First-principles data

Calculations on Pb₂SnO₄ (lead orthostannate) [I4/mmm] with r²SCAN yield a theoretical band gap E_g of 2.52 eV.
Calculations on NaLaZr₂O₆ [Imm2] (+2.4% equibiaxial strain in (001)) with GGA-PBEsol (remark: without LO-TO splitting) yield an ω_max(Γ) of 758 cm^-1.
Calculations on cubic perovskite barium metastannate (Pmmm prior to relaxation) with GW (G₀W₀@PBE) yield a theoretical smallest valence-to-conduction band gap at the same k-point of 2.542 eV. Experiment gives it a smallest direct gap of 3.57 eV (cubic perovskite, single crystal, 300 K, STEM-EELS).
With GGA-PBEsol, we obtain for AuAgSb [P4/nmm] a volumetric mass density of 11.42 g/cm3, an average distance from each atom to its closest neighbor of 2.790 Å, an a-axis lattice constant of 4.362 Å, a length of lattice vector c of 6.522 Å and an average nearest-neighbor distance at the 9-coordinate Ag site of 2.950 Å.
With RPBE, we obtain for a 2D sheet of SnPtS₂Se₂ (remark: doubtful) an electron affinity (EA) of 4.78 eV.
Calculations on ScLuO₃ [P3m1] (+0.8% equibiaxial strain in (0001)) with SevenNet-l3i5+D3(BJ) (machine-learned potential) yield a total energy per atom referenced to zero strain of 1.384 meV atom⁻¹ and an average of the two in-plane principal stresses (tension taken as positive) of 2.341 GPa.
With GGA-PBEsol, we obtain for NiAg₃ [P4/mmm] a mean magnitude of the group velocity on the Fermi surface of 5.326 10⁵ m/s.
With GGA-PBEsol, we obtain for monoclinic gadolinium(III) oxide (-1.2% equibiaxial strain in (001)) a largest single-site spin moment (m_max) of 6.781 μ_B, a total energy per atom referenced to zero strain of 3.914 meV atom⁻¹ and an average of the two in-plane principal stresses (tension taken as positive) of -3.449 GPa.
With LDA, we obtain for rock-salt CdTe [Fm-3m] a D(E_F) of 0.498 states/eV per atom, a mean magnitude of the group velocity on the Fermi surface of 6.084 10⁵ m/s, a Hill-averaged shear modulus G_H of 25.31 GPa, an aggregate Young's modulus Y (VRH) of 67.27 GPa, a second-order elastic constant C11 of 121.9 GPa and a second-order elastic constant C12 of 37.32 GPa. When CdTe (F-43m) is measured, the shear modulus is 14.2 GPa and the Young's modulus is 36.5 GPa (polycrystal, 298 K, hot-pressed Irtran).
With GGA-PBE, we obtain for HfZr₂Ti₂N₅ [I4/mmm] (-1.2% equibiaxial strain in (110)) an a-axis lattice constant of 3.148 Å, a length of lattice vector c of 22.13 Å, a volumetric mass density of 7.979 g/cm3, an average distance from each atom to its closest neighbor of 2.177 Å, a shortest bond length from Ti to its first coordination sphere of 2.175 Å and a maximum distance from Ti to its first-shell neighbors of 2.246 Å.
With GGA-PBEsol, we obtain for Sn₂GaNbO₆ [P4/mmm] a volume of 12.6 Å³ per atom.
With LDA, we obtain for NbVO5 [Cm] a direction-averaged hole mass m_h (harmonic mean) of 2.029 mₑ.
Calculations on Li₃V₆O₁₃ [C2/m] with r²SCAN yield a largest single-site spin moment (m_max) of 1.480 μ_B.
Calculations on VOF₃ (vanadyl trifluoride) [Pnc2] with SCAN (remark: doubtful: it includes the strain energy of another functional's geometry) yield a formation enthalpy of -2.75 eV/atom.
Calculations on YIn₅N₆ [C2/m] with LDA yield a theoretical band gap E_g of 0.00 eV.
Calculations on Cs3CrF6 [Fm-3m] with PBE+U yield an a-axis lattice constant of 9.590 Å.
With LDA, we obtain for Be₁₂Pt [I4/mmm] (+2.25% uniaxial deformation along [001]) (remark: doubtful) a lowest optical-branch frequency at the BZ center (negative for an imaginary mode) of 126.8 cm^-1.
Calculations on SiGe₂N₄ [R3m] with HSE06@PBE yield a theoretical band gap E_g of 3.18 eV.
With r²SCAN, we obtain for a 2D sheet of ordered NbS₀.₅Se₁.₅ a WF of 5.74 eV.
With MACE-MPA-0 (machine-learned potential), we obtain for PtPdNi₂ [R3m] (remark: without LO-TO splitting) an ω_max(Γ) of 266 cm^-1.
Calculations on Au₄InSn [C2] (+0.8% equibiaxial strain in (001)) with PET-MAD-S 1.6 (machine-learned potential) (remark: doubtful) yield a volume of 21.1 Å³ per atom.
With CHGNet 0.3.0 (machine-learned potential), we obtain for Te₂MoO₉ [P4/mmm] a second-order elastic constant C44 of 50.66 GPa, a Poisson's ratio (Voigt–Reuss–Hill average) of 0.259, an aggregate compressional wave velocity V_P of 7.873 km/s, a v_t (polycrystal) of 4.492 km/s and a θ_D from elastic constants of 614.0 K.
Calculations on RuIr₂NbO₈ [Cmm2] (+1.6% uniaxial deformation along [001]) with MACE-MPA-0 (machine-learned potential) yield a volume of 11.4 Å³ per atom.
Calculations on Hf3Nb2Mo3N8 [Pm] (-1.5% uniaxial strain along [100]) with GGA-PBEsol yield a volume of 10.6 Å³ per atom.
With optB88-vdW, we obtain for CaF2-type cobalt disilicide a lowest optical-branch frequency at the BZ center (negative for an imaginary mode) of 314.4 cm^-1.
Calculations on MoCrO₃S₃ [Pm] (under 1.5 GPa pressure) with PBE+D3(BJ) yield an a-axis lattice constant of 5.138 Å, a b lattice parameter of 5.949 Å, a length of lattice vector c of 5.357 Å, a volumetric mass density of 3.271 g/cm3, an average distance from each atom to its closest neighbor of 1.856 Å and a shortest bond length from S to its first coordination sphere of 2.003 Å.
With PET-OMat-S (machine-learned potential), we obtain for La2FeAlO6 [P4/mmm] a Hill-averaged shear modulus G_H of 108.9 GPa, an aggregate Young's modulus Y (VRH) of 254.4 GPa, a second-order elastic constant C11 of 253.8 GPa, a second-order elastic constant C12 of 65.10 GPa, a second-order elastic constant C13 of 60.56 GPa and a second-order elastic constant C33 of 270.4 GPa.
With PBE+D3(BJ), we obtain for high cristobalite (silicon(IV) oxide) (-2.4% uniaxial deformation along [001]) (remark: doubtful) a direction-averaged hole mass m_h (harmonic mean) of 1.311 mₑ.
Calculations on MnAl₄ [Im3̄m] with LDA yield a volume of 16.9 Å³ per atom.
Calculations on PdHf2 [Fm-3m] (on the lattice of PdAl2) with rev-vdW-DF2 yield a lowest optical-branch frequency at the BZ center (negative for an imaginary mode) of 189.4 cm^-1.
Calculations on NaS₂ (disodium tetrasulfide) [I4̄2d] with PBE+D3(BJ) yield an a-axis lattice constant of 9.443 Å, a length of lattice vector c of 11.53 Å, a volumetric mass density of 2.251 g/cm3, an average distance from each atom to its closest neighbor of 2.319 Å and a minimum distance from Na to any other atom of 2.764 Å. In experiments on it, a = 9.596, c = 11.788 Å (tetragonal) and the density is 2.08 g/cm³.
With SevenNet-0 (machine-learned potential), we obtain for PtIrNi2Si4 [Pm] a formation enthalpy of -0.62 eV/atom.